Simulation summary

Task: estimate the DFT (PBEsol) result for Cd₃Zn₃SeTe₅ in P2/m (at 1.5 GPa).
Answer: average DOS within approximately ±0.4 eV of the Fermi level 0.371 states/eV per atom

Task: estimate the r2SCAN meta-GGA result for Zn2Co2CuO5 in Amm2.
Answer: spin polarization ratio near the Fermi energy -53.05 % and largest single-site spin moment (m_max) 1.937 μB

Q: What does DFT-LDA give for CdZn₅S₄Te₂ in R3?
A: The cell volume per atom is 21.9 Å³ per atom.

Q: What does DFT (PBEsol) give for SmCo₃B₂ in P6/mmm (-3.6% uniaxial strain along [0001])?
A: The theoretical band gap is 0.00 eV.

Q: What does r2SCAN meta-GGA give for CaLu₃Se₄ in Cmmm?
A: The average DOS within approximately ±0.2 eV of the Fermi level is 0.407 states/eV per atom, the polycrystalline shear modulus in the Voigt-Reuss-Hill approximation is 43.33 GPa, the aggregate Young's modulus Y (VRH) is 110.4 GPa, the Poisson's ratio νH in the Hill approximation is 0.273, the longitudinal acoustic velocity (polycrystalline average) is 4.160 km s⁻¹ and the vt (polycrystal) is 2.323 km s⁻¹.

Q: What does MACE-MPA-0+D3(BJ) (machine-learned potential) give for Pb₂SnTiO₆ in Fm3̄m?
A: The E_f is -2.06 eV/atom.

Task: estimate the r2SCAN meta-GGA result for Cd₃MgS₂Se₂ in R3̄m.
Answer: theoretical band gap 0.77 eV

Q: What does DFT (PBEsol) give for Fe₃Cu₄ in R3 (on the lattice of Fe3Ni4)?
A: The average DOS within approximately ±0.2 eV of the Fermi level is 0.662 states/eV per atom, the spin polarization ratio near the Fermi energy is -31.92 % and the largest single-site spin moment (m_max) is 2.199 μB.

Q: What does r2SCAN meta-GGA give for NiSeO in P2₁3?
A: The cell volume per atom is 12.8 Å³ per atom.

In the lab, HgF (I4/mmm) at ambient pressure shows a volume of 18.25 Å³/atom (diffraction).
Q: What does rev-vdW-DF2 give for HgF in I4/mmm (at 1.5 GPa)?
A: The cell volume per atom is 18.1 Å³ per atom.

Q: What does MACE-MPA-0 (machine-learned potential) give for Zr₃TiO₈ in P4̄3m (-2.4% biaxial strain in the (001) plane)?
A: The cell volume per atom is 11.1 Å³ per atom.

Q: What does PET-OMat-S+D3(BJ) (machine-learned potential) give for ZrSnTe₄ in Cmc2₁?
A: The polycrystalline shear modulus in the Voigt-Reuss-Hill approximation is 19.49 GPa, the aggregate Young's modulus Y (VRH) is 48.53 GPa and the Poisson's ratio νH in the Hill approximation is 0.245.

Task: estimate the PBEsol+DMFT result for CsCdCoH₆ in P312 (at 6 GPa).
Answer: theoretical band gap 1.94 eV

Q: What does SevenNet-l3i5+D3(BJ) (machine-learned potential) give for 3R-CuInO₂ (-1.5% uniaxial strain along [1-100], other dimensions held)?
A: The E(ε) − E(0) is 1.597 meV/atom and the axial stress under uniaxial loading (tensile positive) is -2.499 GPa.

Task: estimate the Hartree-Fock result for CsHF₂ in P6₃/mmc.
Answer: polycrystalline shear modulus in the Voigt-Reuss-Hill approximation 2.54 GPa, aggregate Young's modulus Y (VRH) 7.18 GPa, elastic stiffness c11 19.01 GPa, elastic stiffness c12 10.27 GPa and elastic stiffness c13 10.38 GPa

Q: What does r2SCAN meta-GGA give for VNbC₂ in P6̄m2 (at 5 GPa)?
A: The lattice parameter a is 3.020 Å, the unit-cell parameter c is 5.027 Å, the mass density is 7.021 g/cm³, the mean NN distance is 2.120 Å and the mean distance between the vanadium site and the 6 closest atoms is 2.090 Å.

Q: What does r2SCAN meta-GGA give for Nb2Co in I4/mcm?
A: The lattice parameter a is 6.075 Å, the unit-cell parameter c is 4.997 Å, the mass density is 8.815 g/cm³ and the mean NN distance is 2.568 Å.

Task: estimate the DFT (PBEsol) result for Cs₂RbFeF₆ in I4/m (no spin).
Answer: cell volume per atom 18.2 Å³ per atom

Experimentally, unstrained Si (phase not stated) has an electron mass of 0.19 m_e (light electrons (smaller of two masses)).
Task: estimate the GFN1-xTB (tight binding) result for hexagonal diamond Si (+2.25% shear strain between [0001] and [1-100]) (remark: doubtful).
Answer: electron effective mass m* 0.34 m_e

Task: estimate the HSE06 hybrid DFT result for In₂Ga₄AlP₇ in R3m (at 4.5 GPa).
Answer: lattice parameter a 3.881 Å, unit-cell parameter c 66.85 Å, mass density 4.298 g/cm³, mean NN distance 2.347 Å, minimum first-shell distance around P 2.318 Å and d_max from P to its first coordination shell 2.505 Å

Task: estimate the DFT (PBEsol) result for Mg₂Hg₂SSe₃ in P3m1.
Answer: lowest zone-center optical phonon frequency (negative if imaginary) 20.07 1/cm

Q: What does HSEsol give for ZnAuAg₃ in Cm?
A: The average DOS within approximately ±0.4 eV of the Fermi level is 0.231 states/eV per atom.

Q: What does DFT-LDA give for HfTiTe₄ in Imma (remark: doubtful: it includes the strain energy of another functional's geometry)?
A: The energy difference ΔE with respect to the P2/c phase is 39.30 meV/atom.

Task: estimate the MACE-MPA-0 (machine-learned potential) result for KLaHf₂O₆ in Amm2 (remark: without LO-TO splitting).
Answer: maximum zone-center phonon frequency (no LO-TO splitting) 763 1/cm